chalcopyrite MgSiP2 (I-42d) (-0.75% axial strain in the [001] direction) was studied in r²SCAN, where its average lateral strain equals 0.273 %.

Within r²SCAN, KLi2BP2 (I4/mmm) is found to have a volume per atom of 20.4 Å3/atom.

BaZrAsPO8 (Cm) was studied in MACE-MPA-0 (machine-learned potential), where its highest phonon frequency at q = 0 for the cell used in the calculation equals 1077 cm⁻¹.

Within r²SCAN, chalcopyrite Ga2PAs (I-42d) is found to have a computed band-gap energy of 1.62 eV. When Ga2PAs (alloy, F-43m) is measured, the band gap is 2.0 eV (300 K).

Within HSE, NaIrSeS (Cm) is found to have a computed band-gap energy of 1.94 eV.

Ca2CO4 (Pnma) was studied in GGA-PBEsol, where its wavenumber of the lowest-lying optical phonon at the Brillouin zone centre (negative if imaginary) equals 65.89 cm⁻¹, its relative permittivity ε_r (electronic contribution, averaged over directions) equals 3.184 and its static refractive index n(0) averaged over directions equals 1.784.

LuGeS (P4/nmm) was studied in HSE, where its formation energy from the elements equals -1.39 eV/atom.

Within DFT-LDA, VTaNbC3 (P-3m1) is found to have a mean density of states in a window of roughly ±0.4 eV centred on E_F of 0.403 states/eV per atom.

ordered Cd0.2Hg0.4Zn0.4Te (R3m) was studied in Stillinger-Weber (force field), where its volume per atom equals 31.5 Å3/atom.

Within HSE, Pb3Se4 (C2/m) is found to have a volume per atom of 30.3 Å3/atom.

Within r²SCAN, Sc6WO12 (R-3) ([1-100], [0001] shear strain component = +5.4%) (remark: without LO-TO splitting) is found to have a highest optical phonon frequency at Γ of 844 cm⁻¹.

Sr2Ag3In (Cm) was studied in PET-MAD-S 1.6 (machine-learned potential) (remark: without LO-TO splitting), where its highest optical phonon frequency at Γ equals 143 cm⁻¹.